Computed values

PBE+D3(BJ) predicts that NaCu3O2 [#166] (under 2.5 GPa) has a computed energy gap of 1.2 eV.
DFT-PBE gives SrMg2Bi2 [P-3m1] a computed energy gap of 0.4 eV.
hybrid DFT (HSE06) gives MgSn2O5 [#63] (under 5 GPa) a computed energy gap of 3.7 eV.
DFT (r2SCAN) gives a sheet of SnS2 (+3% biaxial strain in its plane) a computed energy gap of 2.0 eV.
PBE0 predicts that plumbous bromide [#186] has a computed energy gap of 4.1 eV. Measurements on PbBr2 (Pnma) find a band gap of 4.1 eV (8 K, two-photon excitation spectroscopy).
WC predicts that ordered MgSe0.25Te0.75 [#156] ((0001)-plane biaxial strain: -1%) has a computed energy gap of 2.0 eV.
SCAN gives BaFe2S3 [Cmcm] a computed energy gap of 0.0 eV. When it is measured, the band gap is 0.16 eV (Arrhenius fit of resistivity).
GFN1-xTB (tight binding) predicts that SnSi4Ge5 [Cm] (+1.5% uniaxial strain along [010], other dimensions held) has a computed energy gap of 0.3 eV.
RPBE predicts that diindium trioxide [#152] (ε_biax = +1% in the (11-20) plane, all other strains zero) has a computed energy gap of 0.3 eV. Measurements on unstrained In2O3 (bixbyite, Ia-3) find a band gap of 2.7 eV (indirect, from optical absorption, approximate).
DFT (LDA) gives hcp Ir [P63/mmc] (+1% biaxial strain in the (0001) plane) a computed energy gap of 0.0 eV. As measured, unstrained Ir (fcc, Fm-3m) has a band gap of 0 eV (a metal, no gap).
DFT (r2SCAN) predicts that Ti2SiO6 [#5] (ε_[001] = -1%, uniaxial) has a computed energy gap of 4.2 eV.
LAK predicts that MgPbO2 [#99] (in the unit cell of MgSnO2) has a computed energy gap of 2.0 eV.
DFT (LDA) gives PbCdSe2 [#123] (under 1.5 GPa) a computed energy gap of 0.0 eV.
HSE06@PBE gives rock-salt BaSe [Fm-3m] a computed energy gap of 2.7 eV. When it is measured, the band gap is 3.7 eV.
DFT-PBE predicts that HfTaC2 [#8] has a computed energy gap of 0.0 eV.
DFT (r2SCAN) gives ordered InSb0.5As0.5 [#160] a computed energy gap of 0.0 eV. When InSb0.5As0.5 (alloy, zinc blende, F-43m) is measured, the band gap is 0.11 eV (film, 5 K, magneto-infrared transmission).
DFT-PBEsol predicts that Pt2CuAl2 [#156] has a computed energy gap of 0.0 eV.
DFT-PBEsol predicts that ordered Ge0.5Si0.5O2 [#14] (ε_[001] = +0.75%, uniaxial) has a computed energy gap of 3.0 eV.
RPBE gives nickelous fluoride [#136] (in the unit cell of VF2) a computed energy gap of 0.8 eV. When unstrained NiF2 (P42/mnm) is measured, the band gap is 9.0 eV.
DFT-PBEsol gives Co2AgCu [R3m] (+2% biaxial strain in the (0001) plane, other dimensions held) a computed energy gap of 0.0 eV.
HSE06@PBE gives GeS2O6 [#14] a computed energy gap of 4.8 eV.
vdW-DF gives tungsten(IV) sulfide [#194] (under 3 GPa) a computed energy gap of 1.0 eV. Measurements on WS2 (P63/mmc) at ambient pressure find a band gap of 1.4 eV (bulk, indirect).
vdW-DF2 predicts that ordered LiGaSe1.5S0.5 [#8] has a computed energy gap of 0.0 eV.
DFT-PBE predicts that Mg2CdIn2SiO8 [Cm] (+1.6% biaxial strain in the (001) plane, other dimensions held) has a computed energy gap of 1.3 eV.
LAK gives YInGa2O6 [#164] ((0001)-plane biaxial strain: -3%) a computed energy gap of 3.0 eV.
DFT-PBEsol predicts that BaPbHfZrO6 [#82] has a computed energy gap of 3.3 eV.
HSE06@PBE predicts that InAlPSb [Pmm2] (-1% uniaxial strain along [001]) has a computed energy gap of 0.9 eV.
HSE06@PBE gives LiZnF3 [Pm-3m] a computed energy gap of 2.9 eV.
DFT-PBE predicts that W5HfCN5 [P3m1] has a computed energy gap of 0.0 eV.
DFT (LDA) predicts that Sn4S3Se5 [Cm] (on the lattice of W4S3Se5) has a computed energy gap of 0.0 eV.
DFT-PBE gives AgNiCu2 [#99] (in the unit cell of CoNiCu2) a computed energy gap of 0.0 eV.
PBE0 predicts that rhombohedral gallium(III) fluoride has a computed energy gap of 7.8 eV. In the lab, GaF3 (R-3c) shows a band gap of 9.6 eV (rhombohedral).